First-principles data

With r²SCAN+rVV10, we obtain for TlH5P2O8 in C2/c a magnetic moment per atom of 0.00 μ_B/atom.
Calculations on magnesium dimolybdate (MgMo2O7) in P4_2/m, tetragonal with DFT-r2SCAN yield a magnetic moment per atom of 0.00 μ_B/atom.
With r²SCAN+rVV10, we obtain for SrFe2Se4 in I422 a magnetic moment per atom of 0.00 μ_B/atom.
Calculations on RaBaFe2O5 in Immm with DFT-r2SCAN yield a volume of 14.8 Å3/atom.
With DFT-PBE, we obtain for sodium monophosphide (NaP) in P2_1/c, monoclinic a ΔHf of -0.41 eV/atom.
With DFT-r2SCAN, we obtain for MoAl12 intermetallic in Im-3, cubic a magnetic moment per atom of 0.00 μ_B/atom.
Calculations on ClLuSe in P2_1/c, monoclinic with DFT-PBE yield a ΔHf of -1.93 eV/atom.
With DFT-r2SCAN, we obtain for the potassium iron oxide K3FeO5 in I4/mcm, tetragonal a site magnetic moment (max.) of 1.28 μ_B and a saturation magnetization of 0.08 T.
With DFT-r2SCAN, we obtain for BiCNb2 MAX phase a ΔHf of -0.28 eV/atom.
Calculations on the scandium zirconium germanide ScZrGe in I4/mmm, tetragonal with DFT-r2SCAN yield a ΔHf of -0.73 eV/atom.
With HSEsol, we obtain for the barium copper scandium selenide BaCuScSe3 in P2_1/m, monoclinic a calculated VBM–CBM gap of 1.18 eV.
Calculations on the cesium cadmium tin telluride Cs2CdSnTe4 in I-42m, tetragonal with the RPA on the volume (on PBEsol's orbitals) yield a volume in the random-phase approximation of 38.44 Å3/atom.
Calculations on Al2CO in Pna21 with DFT-r2SCAN yield a crystal density of 3.06 g/cm³, a decomposition energy ΔEd (compound minus competing phases) of 81 meV/atom and an E_coh of 5.84 eV/atom. Measurements on Al2CO (wurtzite, P63mc) find a density of 3.09 g/cm³ (X-ray density).
With DFT-HSE06, we obtain for ordered Cs0.75K0.25Cl in P4/mmm, tetragonal a calculated lowest direct bandgap of 6.53 eV.
With DFT-r2SCAN, we obtain for Fe4PtP in P-3m1 a magnetic moment per atom of 1.88 μ_B/atom.
With diffusion Monte Carlo on cohesion (with LDA's fixed nodes), we obtain for beryllium phosphide (Be3P2) in I4_1/acd, tetragonal a diffusion Monte Carlo cohesive energy of 3.65 eV/atom.
With r²SCAN+rVV10, we obtain for sodium orthoantimonate (Na3SbO4) in P2/c, monoclinic a ΔHf of -1.88 eV/atom. Measurements on Na3SbO4 (phase not stated) find a formation enthalpy of -352 kcal/mol, or -1.91 eV/atom (298 K).
Calculations on RbPbVO4 in P-1 (no spin) with DFT-r2SCAN yield a volume of 21.0 Å3/atom.
With r²SCANh, we obtain for vanadium(III) chloride (VCl3) in R-3, rhombohedral an Eg (r2SCANh) of 1.84 eV and a difference between the direct and fundamental band gaps (r2SCANh) of 0.00 eV. Experiment gives VCl3 (R-3) a band gap of 2.08 eV (film, 1 layer, 4.3 K, scanning tunnelling spectroscopy).
With DFT-r2SCAN, we obtain for the lead titanium fluoride PbTiF6 in Fm-3m, cubic a volume of 20.2 Å3/atom.
With DFT-r2SCAN, we obtain for Ta2TcB2 in P4/mbm a rigidity modulus of 208 GPa and a tensile modulus of 510 GPa.
With r²SCAN+rVV10, we obtain for the potassium cobalt oxide KCoO2 in I-42d, tetragonal a ΔHf of -1.49 eV/atom.
With r²SCAN+U, we obtain for the thallium vanadium chloride TlVCl3 in Pnma, orthorhombic a volume of 25.5 Å3/atom.
With r²SCAN+U, we obtain for Mn4VO5 in C2/m a volume of 10.8 Å3/atom.
Calculations on GeIPt2Y2 in R-3m, rhombohedral (spin-restricted) with HSE06+D3 yield a volume of 23.5 Å3/atom.
With r²SCAN+rVV10, we obtain for the sodium nickel cobalt oxide Na3Ni11Co3O28 in P1, triclinic a crystal density of 4.35 g/cm³, a decomposition energy ΔEd (compound minus competing phases) of 7 meV/atom, an E_coh of 4.54 eV/atom and a density of states at the Fermi energy of 0.25 per eV per atom.
Calculations on manganese aluminate (MnAl2O4) in Imma, orthorhombic with r²SCAN+U+rVV10 yield a site magnetic moment (max.) of 4.13 μ_B, a saturation magnetization of 0.00 T and a ferromagnetic stabilization energy relative to the lowest competing magnetic order of -58.1 meV per magnetic atom. In experiments on MnAl2O4 (spinel, Fd-3m), the ordered moment is 3.3 μB (for Mn, neutron diffraction).
With r²SCAN+U, we obtain for the iron titanium oxide Fe2Ti2O7 in Cm, monoclinic a site magnetic moment (max.) of 3.88 μ_B, a saturation magnetization of 0.00 T and a ferromagnetic stabilization energy relative to the lowest competing magnetic order of -156.4 meV per magnetic atom.
Calculations on Ag5Zn2Fe3O10 in C2 with DFT-r2SCAN yield a volume of 12.2 Å3/atom.
Calculations on CdSO4 in P6222 with evGW0 from PBE yield a minimum vertical QP gap in eigenvalue-only self-consistent GW with fixed W (evGW0) of 6.74 eV.
Calculations on BaFe2OSe2 in P4/mmm with DFT-r2SCAN yield a magnetic moment per atom of 0.00 μ_B/atom.
Calculations on In9Pb2Bi9 intermetallic in Pmm2, orthorhombic with DFT-r2SCAN yield a volume of 39.0 Å3/atom.